Calculated properties

L10 AuCu, uniaxial strain ∥ [001]: -1.6% by PET-OMat-S (machine-learned potential) → energy relative to the unstrained cell 0.220 meV/atom, uniaxial stress, positive in tension -0.284 GPa
Nb1 Sb4 [C2/c, monoclinic] by HSE → calculated band gap 0.0 eV
SrCaNCl [P63mc] by r2SCAN+D4 → mean electron effective mass 0.71 electron masses
Cu4 Pt1 Ti1 [F-43m, cubic] by GGA-PBEsol → formation energy -0.3 eV per atom
Mg2CoZn2Cu [C2/m] by r2SCAN-L → density of states within about 0.4 eV of the Fermi level 0.474 states/eV per atom, energy of mixing from Mg2CoZn3 and Mg2CoCu3 in the R-3m structure -27.54 meV/atom
delafossite CoPdO2 [R-3m, rhombohedral] by HSE → calculated band gap 0.0 eV [experimental value: band gap 0 eV (a metal, no gap)]
D019 MoRh3 [P63/mmc] by r²SCAN → density 12.00 g/cm³, mean distance to the nearest neighbour 2.680 Å, lattice constant a 5.461 Å, lattice constant c 4.336 Å, mean distance from Mo to its 12 nearest neighbours 2.705 Å [experimental value: a = 5.456, c = 4.35 Å (ε, MgCd3 type)]
SrCa3Ag6Ga2 [R3m] by optB88-vdW → volume 22 Å³ per atom